rhombohedral Ni3Al3Si in No. 166 | DFT (PBEsol) | formation enthalpy: -0.53 eV per atom
ZnSe | DFT (PBEsol) | average volume per atom: 22.3 Å^3/atom; vs experimental value: volume = 22.55 Å³/atom (diffraction)
monoclinic C6H4ClNO in No. 4 | rev-vdW-DF2 (remark: doubtful) | hole effective mass (harmonic mean over directions): 2.954 mₑ
C4H7I2NS2 in Cc, at 5 GPa | rVV10 (remark: without LO-TO splitting) | top zone-centre optical mode: 3151 cm-1
monoclinic Bi3SbSe2Te4 in No. 6 | PET-MAD-S 1.6+D3(BJ) (machine-learned potential) | average volume per atom: 32.2 Å^3/atom
hexagonal TiCoGe in No. 189 | DFT (r2SCAN) (remark: doubtful: it relaxed to a cell whose proportions differ from the given one's by over 8%) | density of electronic states g(E) within roughly 0.2 eV on either side of the Fermi level: 0.513 states/eV per atom | DOS spin polarization near E_F: 25.10 % | maximum local spin moment: 1.363 μ_B
orthorhombic W2Mo in No. 63, +0.8% biaxial strain in the (001) plane | DFT (r2SCAN) | longest Mo bond length in the first coordination shell: 2.763 Å | ε_⊥ (normal to the (001) plane): -0.682 %
monoclinic HfTa4C3N in No. 8 | DFT (PBEsol) | power reflection coefficient at 589 nm: 58.80 % | refractive index n (λ = 589 nm): 3.240 | refractive index n (λ = 193 nm): 2.205